DFT results

compound & space group & method & volume [Å³/atom] & lab value \\
\hline
Sc2PBi & R3m & PBEsol & 21.7 & - \\
Mn5Si & P4/mmm & MACE-MPA-0 (machine-learned potential) & 10.8 & - \\
monoclinic GaAlCu2O4 & P2/m & PBEsol & 10.4 & - \\
cubic NbFePbBaO6 & F-43m & r2SCAN & 13.1 & - \\
tetragonal Ru3Nb2Ti & P4/mmm & PBEsol & 15.0 & - \\
tetragonal PdHf2Ge2 & P4/mbm & PBEsol & 17.1 & - \\
monoclinic NbCaBa2O6 & C2/m & PBEsol & 15.0 & - \\
rhombohedral IrKS2 & R3m & SevenNet-l3i5 (machine-learned potential) & 20.8 & - \\
rhombohedral AlYCO & R-3m & HSE06 & 13.3 & - \\
hexagonal ZnKP & P6_3/mmc & PBEsol+D3(BJ) & 22.7 & volume = 24.48 Å³/atom (diffraction) \\
ScFeRuCP & Cmc21 & r2SCAN & 12.7 & - \\
orthorhombic Zn2Cd2La4Sb3PO4 & Fmm2 & PBEsol & 20.7 & - \\
monoclinic NbV2TiO8 & Pm & optB88-vdW & 17.2 & - \\
tetragonal TaHfSi & P4/mbm & r²SCAN+SOC & 17.1 & - \\
rhombohedral La2GeI2 & R-3m & HSE06+D3 & 38.1 & volume = 37.51 Å³/atom (diffraction) \\
monoclinic AlGa2B2P5 & Cm & PBEsol & 16.3 & - \\
tetragonal Au8Rh & I4/mmm & r2SCAN & 17.1 & - \\
monoclinic Hf8C2N3 & C2/m & PBEsol & 14.3 & - \\
triclinic Ca3Sr2Ba2 & P-1 & PET-OMAD-S (machine-learned potential) & 47.7 & - \\
BaSrLa2Cu2S6 & Amm2 & PET-OMat-S+D3(BJ) (machine-learned potential) & 23.5 & - \\
orthorhombic GaCu12Ge3 & Fmm2 & r2SCAN & 12.3 & - \\
CoSbS3 & C2/m & r²SCAN+rVV10 & 19.9 & - \\
tetragonal NbTaK2O6 & I4mm & PBEsol & 12.7 & - \\
orthorhombic RbCs3Br4F4 & Amm2 & r2SCAN & 30.0 & - \\